As measured, In0.5Al0.5P (alloy, F-43m) has a smallest direct gap of 2.69 eV (film, 5 K). LDA gives ordered In0.5Al0.5P [P-4m2, #115] (-0.8% (001) biaxial strain) a calculated bandgap of 1.4 eV.

GW (G₀W₀@PBEsol) gives ordered Sc0.5In0.5N [P4/mmm, #123] (uniaxial strain ε = -0.5% along [100]) a calculated bandgap of 1.1 eV.

In experiments on GaP0.75As0.25 (alloy, F-43m), the band gap is 2.12 eV (300 K, indirect, single-crystal epitaxial film, optical measurement). PBE0@PBE gives Ga4AsP3 [P-43m] a calculated bandgap of 2.6 eV.

MS2 gives ZnSnS2 [P4mm] a calculated bandgap of 0.0 eV.

PBE predicts that MnWP2Br2 [P-6m2, #187] (at the lattice parameters of WMoP2Br2) has a calculated bandgap of 0.0 eV.

When LaLuO3 (Pnma) is measured, the optical gap is 5.6 eV (at an unstated temperature, on a single crystal). HSE06 predicts that LaLuO3 [P3m1] (-1.6% biaxial strain in the (0001) plane) has a calculated bandgap of 5.7 eV.

WC gives NiPdFe6 [P4/mmm, #123] a calculated bandgap of 0.0 eV.

r2SCAN predicts that SbGe2BiSe5 [P3m1, #156] has a calculated bandgap of 0.0 eV.

PBE gives Mo3ReS4Se4 [P3m1] a calculated bandgap of 0.0 eV.

PBE+D3(BJ) predicts that NbWMo2S8 [P3m1] (+1% biaxial strain in the (0001) plane) has a calculated bandgap of 0.0 eV.

PBE+D3(BJ) predicts that VWS3Se [P3m1, #156] (+1.6% (0001) biaxial strain) has a calculated bandgap of 0.0 eV.

r2SCAN gives ordered W0.25Mo0.75N [C2/m, #12] (under +2.25% shear between [100] and [010]) a calculated bandgap of 0.0 eV.

PBE gives ordered Ge0.375Si0.625 [Cm, #8] (uniaxial strain ε = +3% along [100]) a calculated bandgap of 0.4 eV.

WC predicts that NiCo [P63/mmc, #194] (at the lattice parameters of CoCu) has a calculated bandgap of 0.0 eV.

PBEsol+D3(BJ) gives ordered In0.2Ga0.2Al0.6As [R3m, #160] (-0.75% (0001) biaxial strain) a calculated bandgap of 0.4 eV.

PBE predicts that HfSnW2N4O4 [Cm] has a calculated bandgap of 1.7 eV.

HSE06 predicts that ordered Ge0.625Si0.375 [P3m1, #156] (uniaxial ε_[0001] = -3.6%, ε_⊥ = 0) (remark: doubtful: the step to a band edge, which was taken from another method's bands, may not hold here) has a calculated bandgap of 0.5 eV.

PBEsol gives ordered ScIn0.5Al0.5O3 [P-6m2, #187] (at the lattice parameters of Sc2GaAlO6) a calculated bandgap of 2.9 eV.

PBE predicts that GaAlSb2 [P3m1] (remark: doubtful: the gap is so narrow that the bands may be crossed or inverted) has a calculated bandgap of 0.1 eV.

revPBE gives a nanosheet of WTaTe4 a calculated bandgap of 0.0 eV.

PBEsol gives VTiBa2S6 [P-3m1, #164] (+1.5% (11-20) biaxial strain) a calculated bandgap of 0.0 eV.

LDA gives a nanosheet of VWS2Te2 a calculated bandgap of 0.0 eV.

PW91 predicts that InCo4AgS8 [F-43m, #216] (external pressure of 4 GPa) has a calculated bandgap of 0.5 eV.

In experiments on SiC (P63mc), the band gap is 3.33 eV (optical). PBE+D2 gives SiC [P-6m2, #187] a calculated bandgap of 0.0 eV.

GLLB-SC predicts that ordered AlSe0.5S0.5 [P3m1, #156] (+1.6% (0001) biaxial strain) has a calculated bandgap of 2.3 eV.

r2SCAN+D3(BJ) predicts that ReMo3S8 [Imm2, #44] (-2% (010) biaxial strain) has a calculated bandgap of 0.0 eV.

PBE+D3(BJ) predicts that Hg2CaAs2 [I4/mmm, #139] has a calculated bandgap of 0.0 eV.

HSE06@PBE predicts that SnPtS4 [P3m1] has a calculated bandgap of 1.2 eV.

B3LYP gives thortveitite (Sc2Si2O7) [C2/m] a calculated bandgap of 6.5 eV.

r2SCAN0 gives Ga3As2Sb [Pm] (on the lattice of Al3As2Sb) (remark: doubtful: the step to a band edge, which was taken from another method's bands, may not hold here) a calculated bandgap of 0.0 eV.

PBEsol gives SnHfAl2Cu2O8 [Imm2, #44] a calculated bandgap of 0.0 eV.

PBE+D3(BJ) predicts that ordered GaTe0.25Se0.75 [P3m1, #156] (under +1.5% shear between [1-100] and [0001]) has a calculated bandgap of 0.4 eV.